formula; symmetry; theory; volume [Å³/atom]; experiment
LaCe; P4/nmm; PBE; 32; -
uranium scandium silicide UScSi; P4/nmm, #129; r2SCAN; 20; -
fluorite-type PtAl2; -; r2SCAN; 17; volume = 17.20 Å³/atom (diffraction)
yttrium sulfide Y2S3; Pnma, #62; r2SCAN+rVV10; 21; Y2S3 (P21/m): volume = 23.57 Å³/atom (293 K, diffraction)
neodymium nickel arsenide NdNi2As2; P4/nmm, #129; PBEsol; 16; volume = 16.15 Å³/atom (diffraction)
lanthanum osmium iridium phosphide LaOsIrP2; P4/nmm, #129; r2SCAN; 17; -
CsRh2As2; I4/mmm; PBE; 25; -
CaCuSb; P63/mmc; PBE; 24; volume = 23.29 Å³/atom (diffraction)